| formula | space group | system | method | remark | volume [Å³/atom] | experimental value |
|---|---|---|---|---|---|---|
| trigonal Hf1 S4 Se2 Sn2 | No. 164 | - | rVV10 | - | 24.5 | - |
| rhombohedral Bi1 Cs1 F6 Rb2 | No. 146 | -1% biaxial strain in the (0001) plane | PET-MAD-S 1.6 (machine-learned potential) | - | 23.4 | - |
| orthorhombic Br4 Cl1 I3 | No. 44 | - | rVV10 | - | 34.7 | - |
| orthorhombic Ga2 O3 | No. 62 | - | DFT-PBEsol | - | 11.8 | Ga2 O3 (C2/m): volume = 10.44 Å³/atom (273 K, diffraction) |
| triclinic N1 O1 S2 | No. 2 | at 2 GPa | HSE06+D3(BJ) | - | 16.3 | - |
| Na3TeF | Pm-3m | -1.6% biaxial strain in the (001) plane | WC | - | 20.2 | - |
| trigonal Al1 As1 In2 P2 | No. 164 | - | PET-OMAD-S (machine-learned potential) | - | 19.5 | - |
| rhombohedral Al4 As4 Cd1 S1 | No. 160 | - | DFT-PBEsol | - | 23.2 | - |
| tetragonal Bi6 Ga7 P1 | No. 119 | - | DFT-r2SCAN | - | 30.1 | - |
| orthorhombic ordered ScP₀.₂₅Sb₀.₇₅ | No. 65 | - | MACE-MPA-0 (machine-learned potential) | - | 23.8 | - |
| hexagonal Au3 Zn1 | No. 194 | - | vdW-DF-cx | - | 16.6 | Au3 Zn1 (Cmce): volume = 16.26 Å³/atom (diffraction) |
| GeSi10C | P3m1 | +1.5% biaxial strain in the (11-20) plane | r2SCAN+rVV10 | - | 19.0 | - |
| wurtzite BN | - | +1.2% uniaxial strain along [11-20] | DFT-r2SCAN | - | 6.0 | unstrained BN (F-43m): volume = 5.91 Å³/atom (diffraction) |
| Na2ThP2 | P-3m1 | - | PBEsol+D4+SOC | - | 23.6 | - |
| monoclinic Co1 Fe2 Mn3 | No. 10 | - | DFT (LDA) | not the ground state; doubtful | 9.8 | - |
| orthorhombic Al3 Pd1 Sr1 | No. 42 | - | AM05 | - | 20.5 | - |
| CsBi2F7 | Cmmm | at 5 GPa | DFT-r2SCAN | - | 18.1 | - |
| antiperovskite Mg₃NAs | - | at 5 GPa | SevenNet-l3i5 (machine-learned potential) | - | 14.5 | - |
| trigonal Ac2 S1 Se1 Te1 | No. 156 | - | MACE-MPA-0+D3(BJ) (machine-learned potential) | - | 32.5 | - |
| Ge2Si | Imm2 | -1.5% uniaxial strain along [001] | PET-OMat-S (machine-learned potential) | - | 22.4 | - |
| Cs2AuAlH6 | Cm | - | DFT-PBEsol | - | 19.5 | - |
| BaAuIn3 | I4mm | - | PET-OMat-S (machine-learned potential) | - | 29.0 | - |
| Rh3Ni2 | C2/m | - | PET-OMat-S (machine-learned potential) | - | 12.8 | - |
| rhombohedral Sb2 Zr3 | No. 166 | - | r2SCAN+SOC | - | 25.2 | - |